DFT (r2SCAN) run on Ti₁₂O₇ (space group R3̄) finished: E_form = -2.1 eV atom⁻¹
r2SCAN+D4 run on S₆Cl₂ (space group C2) finished: E_form = -0.1 eV atom⁻¹
r2SCAN+U run on Mn₅VO₈ (space group Cm) finished: E_form = -2.1 eV atom⁻¹
optB86b-vdW run on ordered ReTe₀.₅Se₁.₅ (space group P1̄) finished: E_form = -0.3 eV atom⁻¹
r2SCAN+rVV10 run on RbF (space group Amm2) finished: E_form = -2.9 eV atom⁻¹; vs lab value: RbF (Fm-3m): formation enthalpy -558 kJ/mol (298 K, thermochemical tables)
r2SCAN+rVV10 run on Tl₄SnSBr₄ (space group Pm) finished: E_form = -0.8 eV atom⁻¹
r2SCAN+D4 run on NH₄HPBr₃ (space group P1̄) finished: E_form = -0.4 eV atom⁻¹
DFT (r2SCAN) run on NbO2 (space group P42/mnm) finished: E_form = -2.7 eV atom⁻¹; vs lab value: NbO2 (α, I41/a): formation enthalpy -796.22 kJ/mol (298 K)
DFT (r2SCAN) run on W₂N₃ (space group P6₃/mmc) finished: E_form = -0.2 eV atom⁻¹
r2SCAN+rVV10 run on CaPbP2Se6 (space group P21) finished: E_form = -0.7 eV atom⁻¹
DFT (r2SCAN) run on ZrSiC2 (space group P3m1) finished: E_form = -0.3 eV atom⁻¹
DFT (r2SCAN) run on YHf₂NbO₈ (space group Cm) finished: E_form = -3.6 eV atom⁻¹
r2SCAN+D4 run on (PI₃)(P₃I₅)(NH₃)₂ (space group P1) finished: E_form = -0.1 eV atom⁻¹
hybrid DFT (HSE06) run on CsNa₂AuS₂ (space group I4mm) finished: E_form = -1.0 eV atom⁻¹
r2SCAN+U run on ordered Cs₀.₅K₀.₅VCl₃ (space group P6̄m2) finished: E_form = -1.9 eV atom⁻¹
DFT (r2SCAN) run on LiBeVO₄ (space group I2₁2₁2₁) finished: E_form = -2.6 eV atom⁻¹
r2SCAN+U run on MoF (space group I4/mmm) finished: E_form = -0.8 eV atom⁻¹
r2SCAN+rVV10 run on BiCu₂I₅ (space group Cm) finished: E_form = -0.3 eV atom⁻¹
DFT (PBE) run on CeCrTaO₆ (space group P1̄) finished: E_form = -2.8 eV atom⁻¹
DFT (r2SCAN) run on U₄Si₃ (space group C2/m) finished: E_form = -0.3 eV atom⁻¹
DFT (r2SCAN) run on MgNbVB₆ (space group P6̄m2) finished: E_form = -0.6 eV atom⁻¹
r2SCAN+rVV10 run on PbHfF₆ (space group P6̄) finished: E_form = -3.5 eV atom⁻¹
DFT (r2SCAN) run on NaCu(CN)₂ (space group C2/m) finished: E_form = -0.1 eV atom⁻¹
r2SCAN+rVV10 run on Eu₂PO₃N (space group C2/m) finished: E_form = -2.6 eV atom⁻¹
DFT (r2SCAN) run on W2TcBe3 (space group P63/mmc) finished: E_form = -0.1 eV atom⁻¹
r2SCAN+rVV10 run on CsSrCl₃ (space group Cmcm) finished: E_form = -2.7 eV atom⁻¹
r2SCAN+rVV10 run on BaNi3Zn5 (space group Cmcm) finished: E_form = -0.1 eV atom⁻¹
DFT (r2SCAN) run on Rb2LaSbSe4 (space group Cm) finished: E_form = -1.4 eV atom⁻¹
DFT (r2SCAN) run on Rb2C2O5 (space group P21) finished: E_form = -1.8 eV atom⁻¹
DFT (r2SCAN) run on Mn₃CoC (space group Pm3̄m) finished: E_form = 0.0 eV atom⁻¹
DFT (r2SCAN) run on NaRuO₃ (space group Im3̄) finished: E_form = -1.4 eV atom⁻¹
DFT (PBE) run on ReMn₃H₂ (space group P3̄m1) finished: E_form = 0.0 eV atom⁻¹